DFT results

Task: estimate the DFT (PBE) result for Al1 Ga1 In1 P3(112̄0) [P3m1, #156] (6.0 Å thick layer).
Answer: ionization potential 5.49 eV

Task: estimate the PET-OMAD-S (machine-learned potential) result for Mg1 O3 Zn2(112̄0) [P3m1, #156] (9.6 Å thick layer).
Answer: surface formation energy 1.17 J m⁻²

Task: estimate the PBE+D3(BJ) result for Pt1 S4 Zr1 [P2/m, #10].
Answer: average volume per atom 19.7 Å3/atom

Q: What does r2SCAN meta-GGA give for tin on the arsenic site in As1 P1 Ru4 [P4mm, #99] (1 out of 4)?
A: The substitutional energy is 1.14 eV.

Task: estimate the r2SCAN meta-GGA result for CsRbGa2S4 [C2].
Answer: average volume per atom 30.3 Å3/atom

Q: What does r2SCAN+D3(BJ) give for SnC (tin monocarbide) [P6₃mc, #186]?
A: The calculated largest spacing between adjacent energy levels near the Fermi level is 1.096 eV and the calculated E_gap (HOMO-LUMO) is 1.096 eV.

When the (110) surface of ZnS (F-43m) is measured, the electron affinity is 3.8 eV ((110) face, photoemission ionisation energy minus band gap).
Q: What does DFT (PBEsol) give for a (110)-oriented surface of sphalerite (zinc(II) sulfide) (15.2 Å thick layer)?
A: The E_vac − E_CBM is 3.76 eV.

Q: What does DFT (PBEsol) give for Al3 As1 Bi3 In1(010) [Cm, #8] (8.9 Å thick layer)?
A: The ionization potential is 4.56 eV.